Simulation summary

crystal  space group  system  functional  remark  result  measured
orthorhombic NaNb$_{3}$O$_{8}$  Ibam  Ti$_\text{Nb}$ center (8-fold site), 1 in 6  PBEsol  -  calculated widest DOS gap near the Fermi level E$_{F}$ 2.228 eV; calculated energy gap between occupied and unoccupied states 0.000 eV  -
m-GaTe  -  -  r²SCAN+D4  -  calculated widest DOS gap near the Fermi level E$_{F}$ 1.404 eV; calculated energy gap between occupied and unoccupied states 1.404 eV  band gap 1.8 eV (layered, 0 K)
pyrochlore Ca$_{2}$Nb$_{2}$O$_{7}$  -  Sr$_\text{Ca}$ center, 1 in 8  evGW0@r²SCAN  -  calculated widest DOS gap near the Fermi level E$_{F}$ 3.313 eV; calculated energy gap between occupied and unoccupied states 3.313 eV  undoped Ca2Nb2O7 (phase not stated): band gap 4.3 eV (powder)
Sn4S3Se4Te  Pm  neutral S vacancy (site 3 of 3), 24-atom cell  PBEsol0  -  calculated widest DOS gap near the Fermi level E$_{F}$ 0.959 eV; calculated energy gap between occupied and unoccupied states 0.959 eV  -
cubic BaBiHgRb  F-43m  neutral Ba$_\text{Rb}$ center, 32-atom cell  PBEsol  -  calculated widest DOS gap near the Fermi level E$_{F}$ 0.581 eV; calculated energy gap between occupied and unoccupied states 0.000 eV  -
orthorhombic InO$_{3}$Y  Pnma  Sb$_\text{In}$ center, 1 in 8  DD-PBE0  -  calculated widest DOS gap near the Fermi level E$_{F}$ 3.191 eV; calculated energy gap between occupied and unoccupied states 3.191 eV  undoped InO3Y (P63cm): band gap 3.8 eV (powder, diffuse reflectance edge)
SiSe2  Ibam  -  HSE06+D3  -  calculated widest DOS gap near the Fermi level E$_{F}$ 2.949 eV; calculated energy gap between occupied and unoccupied states 2.949 eV  SiSe2 (phase not stated): band gap 2.4 eV
monoclinic Ga$_{2}$Mg$_{3}$O$_{8}$Sn  Cm  -  DD-r²SCANH  -  calculated widest DOS gap near the Fermi level E$_{F}$ 5.644 eV; calculated energy gap between occupied and unoccupied states 5.644 eV  -
orthorhombic AlGa$_{3}$NP$_{3}$  Pmm2  In$_\text{Al}$ center, 1 in 4  LDA  -  calculated widest DOS gap near the Fermi level E$_{F}$ 0.654 eV; calculated energy gap between occupied and unoccupied states 0.654 eV  -
cubic Rb2TiF6  Fm-3m  -  LDA  -  calculated widest DOS gap near the Fermi level E$_{F}$ 5.063 eV; calculated energy gap between occupied and unoccupied states 5.063 eV  -
orthorhombic B$_{2}$CsO$_{6}$Ta  Pmn2$_{1}$  -  HSE06  -  calculated widest DOS gap near the Fermi level E$_{F}$ 4.961 eV; calculated energy gap between occupied and unoccupied states 4.961 eV  -
Cd7Se2Te5  R3m  -  PBEsol  -  calculated widest DOS gap near the Fermi level E$_{F}$ 0.244 eV; calculated energy gap between occupied and unoccupied states 0.244 eV  Cd7Se2Te5 (alloy, F-43m): band gap 1.39 eV (film, 295 K, band-edge)
orthorhombic Br$_{3}$Cs$_{4}$H  Cmmm  -  r²SCAN  -  calculated widest DOS gap near the Fermi level E$_{F}$ 3.571 eV; calculated energy gap between occupied and unoccupied states 3.571 eV  -
rhombohedral F$_{4}$HLi$_{5}$  R-3m  Zn$_\text{Li}$ center (site 2 of 3), 1 in 20  r²SCAN  -  calculated widest DOS gap near the Fermi level E$_{F}$ 2.732 eV; calculated energy gap between occupied and unoccupied states 0.872 eV  -
monoclinic As$_{2}$Be  C2/c  Sb$_\text{As}$ center (site 2 of 5), 1 in 16  GW (G₀W₀@PBE)  -  calculated widest DOS gap near the Fermi level E$_{F}$ 0.863 eV; calculated energy gap between occupied and unoccupied states 0.863 eV  -
tetragonal AuBr$_{2}$Rb$_{3}$  I4/mmm  Na$_\text{Rb}$ center (next to 4 Au and 2 Br), 1 in 15  DD-r²SCANH  -  calculated widest DOS gap near the Fermi level E$_{F}$ 4.675 eV; calculated energy gap between occupied and unoccupied states 4.675 eV  -
wurtzite GaN  -  -  SCAN+rVV10  -  calculated widest DOS gap near the Fermi level E$_{F}$ 2.215 eV; calculated energy gap between occupied and unoccupied states 2.215 eV  band gap 3.4 eV (2H)
monoclinic Al$_{2}$AsGa$_{6}$Sb$_{7}$  Cm  -  HSE06  -  calculated widest DOS gap near the Fermi level E$_{F}$ 0.780 eV; calculated energy gap between occupied and unoccupied states 0.780 eV  -
rhombohedral Bi$_{2}$CaHfO$_{6}$  R3  -  HSE06  -  calculated widest DOS gap near the Fermi level E$_{F}$ 4.390 eV; calculated energy gap between occupied and unoccupied states 4.390 eV  -
wakefieldite (O$_{4}$VY)  -  Dy$_\text{Y}$ center, 1 in 6  PBEsol  -  calculated widest DOS gap near the Fermi level E$_{F}$ 1.817 eV; calculated energy gap between occupied and unoccupied states 0.000 eV  undoped O4VY (I41/amd): band gap 3.8 eV
tetragonal O$_{6}$Sn$_{2}$Ti  P4$_{2}$/mnm  N$_\text{O}$ center (site 2 of 2), 1 in 24  r²SCAN+D3(BJ)-ATM  -  calculated widest DOS gap near the Fermi level E$_{F}$ 1.716 eV; calculated energy gap between occupied and unoccupied states 1.716 eV  -
tetragonal Cs$_{3}$I$_{6}$La  P4$_{2}$/m  -  HSE06  -  calculated widest DOS gap near the Fermi level E$_{F}$ 4.350 eV; calculated energy gap between occupied and unoccupied states 4.350 eV  -
tetragonal Bi$_{2}$O$_{2}$Sr$_{5}$  P4/mmm  Sc$_\text{Sr}$ center (12-fold site), 1 in 20  r²SCAN+rVV10  doubtful: the moment doesn't fit the electron count, so bands are partly filled on this k-mesh  calculated widest DOS gap near the Fermi level E$_{F}$ 0.739 eV; calculated energy gap between occupied and unoccupied states 0.000 eV  -
F$_{12}$MnTa$_{2}$  -  neutral Vac$_\text{F}$ center (site 6 of 6) in a sheet, 30-atom cell  HSE06  -  calculated widest DOS gap near the Fermi level E$_{F}$ 2.880 eV; calculated energy gap between occupied and unoccupied states 2.880 eV; total magnetization of the cell 11 Bohr magnetons; maximum atom-resolved spin moment 4.662 Bohr magnetons  -
monoclinic CHgN$_{2}$  P2$_{1}$/c  -  HSE06  -  calculated widest DOS gap near the Fermi level E$_{F}$ 3.207 eV; calculated energy gap between occupied and unoccupied states 3.207 eV  -
In3Al3N4P2  P1  neutral Al vacancy (site 2 of 3), 24-atom cell  HSEsol  -  calculated widest DOS gap near the Fermi level E$_{F}$ 0.577 eV; calculated energy gap between occupied and unoccupied states 0.577 eV; total magnetization of the cell 1 Bohr magnetons; maximum atom-resolved spin moment 0.169 Bohr magnetons  -
SnGe2N4  I-42d  Bi substituting for Sn, 1 in 4  HSE06  doubtful: the moment doesn't fit the electron count, so bands are partly filled on this k-mesh  calculated widest DOS gap near the Fermi level E$_{F}$ 0.592 eV; calculated energy gap between occupied and unoccupied states 0.000 eV; total magnetization of the cell 0.750 Bohr magnetons; maximum atom-resolved spin moment 0.131 Bohr magnetons  -
tetragonal CdPbSe$_{8}$Zn$_{6}$  P-42m  neutral Vac$_\text{Se}$ center (4-fold site), 32-atom cell  TPSSh  -  calculated widest DOS gap near the Fermi level E$_{F}$ 1.082 eV; calculated energy gap between occupied and unoccupied states 1.082 eV  -
MgBi2O6  P42/mnm  Sb substituting for Bi, 25% Sb  HISS  -  calculated widest DOS gap near the Fermi level E$_{F}$ 2.638 eV; calculated energy gap between occupied and unoccupied states 2.638 eV  MgBi2O6 (P42/mnm): optical gap 1.8 eV (at an unstated temperature, on a degenerate n-type polycrystal)
Mg3Ga2GeO8  Cm  -  DSH  -  calculated widest DOS gap near the Fermi level E$_{F}$ 5.646 eV; calculated energy gap between occupied and unoccupied states 5.646 eV  -
Ti2PtNiGe2  Pm  -  PBEsol  -  calculated widest DOS gap near the Fermi level E$_{F}$ 0.499 eV; calculated energy gap between occupied and unoccupied states 0.499 eV  -
Tl3PO4  P63  Pb substituting for Tl, 16.7% Pb  TASK  -  calculated widest DOS gap near the Fermi level E$_{F}$ 3.624 eV; calculated energy gap between occupied and unoccupied states 0.000 eV  -